Computed values

compound & symmetry & case & expt. & theory & remark & computed E_gap [eV] \\
\hline
ordered Mg0.5Hg0.5S & - & slab cut parallel to the (010) plane, around 9 Å in thickness, indices relative to the ordered structure's axes, outermost Hg exchanged for Pb & - & GGA-PBEsol & doubtful & 1.50 \\
RbKZn2P2 & P-3m1 & (11-20) surface, 10.1 Å film & - & r²SCAN & - & 1.60 \\
CaGa2Pt2 & P4/nmm, tetragonal & (100)-oriented surface, d_slab = 8.2 Å & - & HISS+SOC & - & 0.00 \\
AsTi2 & - & slab cut parallel to the (001) plane, approximately 14 Å thick & - & r²SCAN & - & 0.00 \\
BaBi2Mg2 & I4/mmm, tetragonal & (101)-oriented surface, d_slab = 8.8 Å & - & HSE & - & 1.20 \\
AtFPb & P4/nmm, tetragonal & free-standing 2D crystal, 2 monolayers & - & rSCAN & - & 2.00 \\
C8La & P6/mmm, hexagonal & - & - & HSEsol & - & 0.00 \\
Co2Fe3Mn & Cmmm, orthorhombic & - & - & vdW-DF-cx & - & 0.00 \\
Cu8In3Ni4Sn & I4mm, tetragonal & - & - & HSE & - & 0.00 \\
Al3CuIr3 & Cm, monoclinic & - & - & HSE & - & 0.00 \\
tin selenide & I4/m, tetragonal & (110)-oriented surface, d_slab = 12.1 Å & bulk SnSe (orthorhombic distorted rocksalt): band gap = 0.9 eV & GW (G0W0 from r2SCAN) & - & 2.39 \\
AgCuHfIn & F-43m, cubic & (110)-oriented surface, d_slab = 11.5 Å & - & HSE & - & 0.00 \\
Al2CaSe4 & - & slab cut parallel to the (100) plane, around 7 Å in thickness, indices relative to the ordered structure's axes, outermost Se exchanged for S & - & HSE & - & 4.20 \\
O4SiW & I4_1md, tetragonal & - & - & SOGGA & - & 0.26 \\
SrCaGe & P4/nmm & (100) surface, 17.1 Å film & - & HISS & - & 0.57 \\
Sr2In3 & Fdd2 & (100) surface, 11.3 Å film & - & HSE & - & 0.00 \\
BaSb2Zn2 & - & slab cut parallel to the (100) plane, around 13 Å in thickness, indices relative to the ordered structure's axes, outermost Zn exchanged for Hg & - & optB88-vdW & - & 0.00 \\
Au2InNi & - & slab cut parallel to the (100) plane, ~8 Å slab cut parallel to {110} of the tetragonal parent structure, with Al occupying the outermost In sites & - & HSEsol & - & 0.00 \\
Ga5P3As2 & Cm & (010) surface, 7.8 Å film & bulk GaAs0.4P0.6 (alloy, F-43m): band gap = 2.1 eV (300 K) & HSE & - & 1.80 \\
YSc2S3 & P-3m1 & (10-10) surface, 12.9 Å film & - & HSEsol+SOC & - & 0.00 \\
SeTe2Y3 & I4/mmm, tetragonal & (110)-oriented surface, d_slab = 8.9 Å & - & HISS & - & 0.00 \\
Cs2PdTe2 & Immm, orthorhombic & (100)-oriented surface, d_slab = 8.1 Å & - & HSE & - & 0.68 \\
Ge3Si & I-42d & (110) surface, 4.0 Å film, hydrogen-capped & - & HSE & - & 2.79 \\
NSc2 & P6_3mc, hexagonal & (11-20)-oriented surface, d_slab = 8.0 Å & - & HSE & - & 0.00 \\